## Cl5 K2 Ni1 (I4mm)
PBEsol results
bulk modulus: 16 GPa

## B4 Lu2 Pd5 (Fmmm)
SOGGA11 results
volume: 13.9 Å³/atom

## fcc platinum
r2SCAN results
elastic constant C44: 54.92 GPa
Poisson's ratio (Hill average): 0.414
longitudinal speed of sound in a polycrystal: 4.001 km/s
transverse speed of sound in a polycrystal: 1.534 km/s
elastic Debye temperature: 208.7 K
experiment: C44 77 GPa (fcc), Poisson's ratio 0.38 (polycrystal, 295 K), longitudinal speed of sound 3.96 km/s (298 K), transverse speed of sound 1730 m/s (293 K), Debye temperature 225 K (average value)

## Hf3 Pt1 S8 (P-3m1)
r2SCAN+D3(BJ) results
volume: 21.3 Å³/atom

## B2 MnPd (Pm-3m), -2% biaxial strain parallel to (111)
MS1 results
remark: not the ground state
volume: 14.4 Å³/atom
experiment: unstrained MnPd (Pm-3m): volume 15.63 Å³/atom (diffraction)

## ZnCd5S2Te4 (P3m1)
LDA results
volume: 28.5 Å³/atom

## Co1 Pd1 Ti4 (P4/mmm)
MACE-MPA-0 (machine-learned potential) results
bulk modulus: 158 GPa

## La3AuGa5 (P-62m)
SCAN results
density of states within about 0.2 eV of the Fermi level: 0.458 states/eV per atom

## Pb2 Po2 S3 Sc2 (P-3m1)
N12-SX results
theoretical band gap: 0.00 eV

## orthorhombic aluminium tungstate
GW (G0W0 from r2SCAN) results
theoretical smallest direct gap: 7.593 eV

## ordered Si0.5Ge0.5 (R3m)
rMS-RPBEl results
formation energy: 0.02 eV/atom

## In3GaAl6As6Sb4 (C2), +2% uniaxial strain along [100]
HSE06 results
longest distance from Al to its first shell of neighbours: 2.656 Å
mean transverse strain: -0.634 %

## In2 La4 O1 (I4/mmm)
MACE-MPA-0 (machine-learned potential) results
remark: without LO-TO splitting
highest zone-center phonon: 254 cm-1

## CS2 (carbon disulphide) (Cmce)
r2SCAN+D3(BJ) results
remark: doubtful
hole mass (harmonic mean over directions): 1.237 m_e

## Au1 S2 Sr1 (C2/m)
HSE06 results
theoretical band gap: 1.56 eV

## Ag1 Au2 Bi2 Ni3 (Amm2), using the Ni3Au2AgSn2 cell parameters
r2SCAN results
density of states within about 0.2 eV of the Fermi level: 0.482 states/eV per atom